Computed values

| formula | symmetry | case | method | result | measured |
|---|---|---|---|---|---|
| tetragonal YSc2N3 | I4/mmm, tetragonal | under biaxial strain of +2.4% in the (001) plane | PET-OMat-S (machine-learned potential) | minimum optical phonon frequency ω_min at the Γ point (imaginary modes negative) -61.20 1/cm | - |
| TiSi | Cmmm | - | MACE-MPA-0 (machine-learned potential) | minimum optical phonon frequency ω_min at the Γ point (imaginary modes negative) 147.9 1/cm | - |
| orthorhombic GaAl2N3 | Immm, orthorhombic | under biaxial strain of -2% in the (001) plane | DFT-PBE | minimum optical phonon frequency ω_min at the Γ point (imaginary modes negative) 188.3 1/cm; relative permittivity εr (electronic contribution, averaged over directions) 5.862; directionally averaged long-wavelength refractive index 2.421 | GaAl2N3 (alloy, P63mc): refractive index 2.211 (film, along c, prism coupling at 632.8 nm) |
| tetragonal Pb2HfTiO6 | I4mm, tetragonal | - | DFT-PBEsol | minimum optical phonon frequency ω_min at the Γ point (imaginary modes negative) -31.17 1/cm; relative permittivity εr (electronic contribution, averaged over directions) 6.846; directionally averaged long-wavelength refractive index 2.616; ne − no -0.061 | - |
| monoclinic CoRuGeSi | P21, monoclinic | - | PET-OMat-S (machine-learned potential) | minimum optical phonon frequency ω_min at the Γ point (imaginary modes negative) 129.1 1/cm | - |
| omega-phase Ti | - | under biaxial strain of +1.6% in the (11-20) plane | DFT-r2SCAN | minimum optical phonon frequency ω_min at the Γ point (imaginary modes negative) 136.6 1/cm | - |
| HfZrS4 | - | sheet, +2.4% uniaxial strain along a shortest lattice vector | DFT-PBEsol | minimum optical phonon frequency ω_min at the Γ point (imaginary modes negative) 57.28 1/cm | - |
| trigonal GaAlAsSb | P3m1, trigonal | +5.4% [1-100]/[0001] shear strain | PET-OMAD-S (machine-learned potential) | minimum optical phonon frequency ω_min at the Γ point (imaginary modes negative) 48.74 1/cm | - |
| trigonal InGa3As2Sb2 | P3m1, trigonal | under biaxial strain of +0.8% in the (0001) plane | DFT-PBE | minimum optical phonon frequency ω_min at the Γ point (imaginary modes negative) 31.18 1/cm | - |
| orthorhombic TaW4Ti3 | Cmmm, orthorhombic | - | EAM (force field) | minimum optical phonon frequency ω_min at the Γ point (imaginary modes negative) 26.40 1/cm | - |
| HfZrSi2S8 | P422 | - | PET-MAD-S 1.6 (machine-learned potential) | minimum optical phonon frequency ω_min at the Γ point (imaginary modes negative) 87.51 1/cm | - |
| trigonal Cd3ZnSe2Te2 | P3m1, trigonal | - | DFT-PBEsol | minimum optical phonon frequency ω_min at the Γ point (imaginary modes negative) 20.07 1/cm | - |